First-principles data

When GaSiS3 in P-31m is calculated with r2SCAN+rVV10, the volume per atom is 19.9 Å³/atom.
When Na<sub>4</sub>NpO<sub>4</sub>(OH)<sub>3</sub>·2H<sub>2</sub>O in P-1 is calculated with r²SCAN, the volume per atom is 11.0 Å³/atom. As measured, Na4NpO4(OH)3·2H2O (P-1) has a volume of 11.22 Å³/atom (293 K, diffraction).
When NaCaCeF<sub>6</sub> in P3 is calculated with r2SCAN+U, the volume per atom is 13.1 Å³/atom.
When Ba<sub>6</sub>BiI<sub>5</sub> in C2/m is calculated with r2SCAN+rVV10, the volume per atom is 42.5 Å³/atom.
We ran r2SCAN+rVV10 on Rb<sub>4</sub>Cu<sub>3</sub>Br<sub>10</sub> in I4/mmm and found that its volume per atom is 28.3 Å³/atom.
We ran r2SCAN+U on Na<sub>6</sub>NpO<sub>6</sub> in R-3 and found that its volume per atom is 13.8 Å³/atom.
We ran r²SCAN on Ga<sub>3</sub>Am(BO<sub>3</sub>)<sub>4</sub> in C2 and found that its volume per atom is 9.8 Å³/atom.
We ran r2SCAN+rVV10 on C4H5ON2Br in P-1 and found that its volume per atom is 10.7 Å³/atom. In the lab, it shows a volume of 11.53 Å³/atom (293 K, diffraction).
When C<sub>14</sub>H<sub>20</sub>CoN<sub>18</sub>S<sub>2</sub> in P-1 is calculated with r2SCAN+rVV10, the volume per atom is 10.3 Å³/atom.
When Ca<sub>2</sub>Rh<sub>4</sub>CuAs<sub>3</sub> in P-4m2 is calculated with r²SCAN, the volume per atom is 17.4 Å³/atom.
We ran r2SCAN+rVV10 on CsPuCl6 in P-31c and found that its volume per atom is 33.3 Å³/atom.
We ran r2SCAN+rVV10 on Ba<sub>2</sub>Ag<sub>3</sub>Te<sub>4</sub> in Cmce and found that its volume per atom is 29.1 Å³/atom.
We ran r²SCAN on Ba<sub>2</sub>CaLa in P4mm and found that its volume per atom is 53.0 Å³/atom.
We ran r²SCAN on Sr(OH)F in Pmn21 and found that its volume per atom is 14.6 Å³/atom.
When La<sub>2</sub>InRhO<sub>6</sub> in P2<sub>1</sub>/c is calculated with r²SCAN, the volume per atom is 13.3 Å³/atom.
We ran r²SCAN on LiGd<sub>2</sub>OsO<sub>6</sub> in P2<sub>1</sub>/c and found that its volume per atom is 11.7 Å³/atom.
When Rb<sub>3</sub>Li<sub>2</sub>NpCl<sub>9</sub> in P-3m1 is calculated with r2SCAN+rVV10, the volume per atom is 27.1 Å³/atom.
When Ti<sub>5</sub>As<sub>3</sub> in P6<sub>3</sub>/mcm is calculated with r²SCAN, the volume per atom is 15.9 Å³/atom.
When Ba<sub>2</sub>Sc<sub>2</sub>O<sub>5</sub> in Pbam is calculated with r²SCAN, the volume per atom is 15.6 Å³/atom.
We ran r2SCAN+rVV10 on RbCuTe in C2/m and found that its volume per atom is 31.4 Å³/atom.
We ran r2SCAN+rVV10 on KRuBr<sub>6</sub> in F-43m and found that its volume per atom is 32.7 Å³/atom.
When Sr8Bi5As in I-4 is calculated with r2SCAN+rVV10, the volume per atom is 35.6 Å³/atom.
When Sc6Ir5Sn in Immm is calculated with r²SCAN, the volume per atom is 17.4 Å³/atom.
When Sc<sub>2</sub>MnAl in P4/mmm is calculated with r²SCAN, the volume per atom is 19.4 Å³/atom.